Fe2B (#140) was studied in DFT (PBEsol), where its density of states within about 0.4 eV of the Fermi level equals 0.876 states/eV per atom, its spin polarisation near the Fermi level equals -4.44 % and its largest spin moment on one atom equals 1.691 μB. In experiments on it, the ordered moment is 1.9 μB (tetragonal CuAl2-type, for Fe).
The (100) surface of CrB-type ScSi (5.9 Å thick film) was studied in hybrid DFT (HSE06) (remark: doubtful: it includes the strain energy of another functional's geometry), where its surface energy equals 2.0 J/m².
A Si substitutional on Al (SiAl) in Sr2PdZnAl6 (#148) (1 out of 24) was studied in OFR2 (remark: doubtful: it includes the strain energy of another functional's geometry), where its substitution energy equals 0.5 eV.
Within GAM, RbMnVBr6 (#149) (remark: doubtful: it includes the strain energy of another functional's geometry) is found to have an energy of formation of -1.1 eV per atom.
Within DFT (PBEsol), a neutral vacancy on the Nb sublattice (VNb) (site 4 of 5) in Nb14WZn (#123) (relative to the pure elements, supercell of 32 atoms) is found to have a defect formation energy of 3.3 eV.
KCrS2 (#164) was studied in MACE-MPA-0 (machine-learned potential), where its volume equals 21 Å³ per atom. Experimentally, KCrS2 (R-3m) has a volume of 19.99 Å³/atom (diffraction).
NbGeTe4 (Cmc21) was studied in r2SCAN-L (remark: doubtful: it includes the strain energy of another functional's geometry), where its energy of formation equals -0.3 eV per atom.
Within hybrid DFT (HSE06), a neutral vacancy on the Mg sublattice (VMg) in MgHf2C (#194) (relative to the pure elements, supercell of 32 atoms) (remark: doubtful: it includes the strain energy of another functional's geometry) is found to have a defect formation energy of 2.0 eV.
Within DFT (LDA), UTl3 (#221) is found to have a density of states within about 0.4 eV of the Fermi level of 1.748 states/eV per atom and a largest spin moment on one atom of 2.471 μB. Measurements on UTl3 (Pm-3m) find an ordered moment of 1.6 μB (AuCu3 type, for U, neutron diffraction or Mössbauer).
Within WC, a neutral vacancy on the Ga sublattice (VGa) in MgAu8Ga2 (#2) (relative to the pure elements, supercell of 33 atoms) (remark: doubtful: it includes the strain energy of another functional's geometry) is found to have a defect formation energy of 1.1 eV.
Within r2SCAN+rVV10, a neutral Se vacancy (site 3 of 4) in TiMo3Se8 (Pmm2) (48-atom cell, from the pure elements) is found to have a defect formation energy of 3.3 eV.
A Pd substitutional on Zr (PdZr) in 1T-ZrTe2 (1 out of 9) was studied in rVV10, where its substitution energy equals 2.5 eV.
A neutral vacancy on the Rb sublattice (VRb) in RbScIn2Cl6 (#146) (relative to the pure elements, supercell of 40 atoms) was studied in hybrid DFT (HSE06) (remark: doubtful: it includes the strain energy of another functional's geometry), where its defect formation energy equals 3.2 eV.
A (11-20) film of TiCoAl2 (about 8 Å thick (on the ordered crystal's own axes), with Ge for the outermost Al) was studied in DFT (r2SCAN) (remark: doubtful: the run may have ended in a false, metastable or unconverged electronic or spin state), where its net moment equals 0.5 μB per atom.
Within DFT (r2SCAN), a Te substitutional on As (TeAs) (next to 2 Hf, 4 Pd and 1 Ti) in Hf2TiPd4As4 (#6) (1 out of 16) is found to have a lattice constant a of 6.509 Å, a lattice constant b of 3.875 Å, a lattice constant c of 7.689 Å, a mean distance from the doped site to its 7 nearest neighbours of 2.798 Å and a change in volume per atom of 1.002 %.
Within SevenNet-0 (machine-learned potential), neutral antisite Mg on the In sublattice (MgIn) (3-fold site) in Mg2La3In4 (#12) (relative to the pure elements, supercell of 36 atoms) is found to have a defect formation energy of 0.7 eV.
Within hybrid DFT (HSE06), the (10-11) surface of Ti2Pd2Sn (#166) (3.7 Å thick film) is found to have a work function of 3.8 eV.
hedyphane (Ca2Pb3As3O12Cl) was studied in HISS, where its volume equals 15 Å³ per atom. Experiment gives it a volume of 15.23 Å³/atom (diffraction).
BaAuZn2Si (#107) was studied in PET-OMat-S (machine-learned potential), where its elastic constant C44 equals 31.84 GPa, its Poisson's ratio (Hill average) equals 0.309, its longitudinal speed of sound in a polycrystal equals 3.507 km/s, its transverse speed of sound in a polycrystal equals 1.842 km/s and its elastic Debye temperature equals 218.7 K.
Within DFT (r2SCAN), a neutral As-on-P antisite in In5P4As (I-4) (30-atom cell) is found to have a mean outward shift of the defect site's first shell of neighbours of 0.061 Å and a largest shift of a host atom of 0.062 Å.
The (110) surface of Hf4NO (#14) (9.3 Å thick film) was studied in mBEEF, where its density of states within about 0.2 eV of the Fermi level equals 0.676 states/eV per atom.
Within DFT (r2SCAN), La4Cu3Bi8 (#115) is found to have a lattice constant a of 4.601 Å and a lattice constant c of 20.09 Å.
Within DFT (PBEsol), the (100) surface of SrHN (#107) (9.4 Å thick film) is found to have an electron affinity of 1.6 eV.
MgLaCd (#63) was studied in DFT (r2SCAN), where its energy of formation equals -0.3 eV per atom.
SnCd3Se4 (#121) was studied in DFT (PBEsol), where its hole mass (harmonic mean over directions) equals 0.709 m_e.
Within DFT (LDA), the (001) surface of LiUN2 (#141) (8.3 Å thick film) (remark: doubtful: it includes the strain energy of another functional's geometry) is found to have a surface energy of 1.1 J/m².
LiBa2AlS4 (#11) was studied in DFT (r2SCAN), where its lattice constant a equals 7.236 Å, its lattice constant b equals 6.989 Å and its lattice constant c equals 8.249 Å.
Within CAM-B3LYP, ordered ZnSn0.5Si0.5N2 (#82) is found to have a calculated widest gap near the Fermi level of 5.875 eV and a calculated gap between filled and empty levels of 5.875 eV.
Within hybrid DFT (HSE06), enargite-type Cu3PSe4 is found to have a calculated widest gap near the Fermi level of 1.310 eV and a calculated gap between filled and empty levels of 1.310 eV. As measured, it has an optical gap of 1.4 eV (at room temperature, by diffuse reflectance, on a powder).
The (110) surface of TaNb2W3 (P4/mmm) (4.5 Å film) was studied in hybrid DFT (HSE06), where its calculated band gap equals 0.0 eV.
Within SCAN+rVV10, the (001) surface of Hf3Se4 (C2/m) (11.8 Å film) is found to have a work function of 4.7 eV.
An atomically thin sheet of ordered In0.5Al0.5Cl3 (#5) (N = 4 layers) was studied in HSE06+D3, where its calculated smallest direct gap equals 5.425 eV.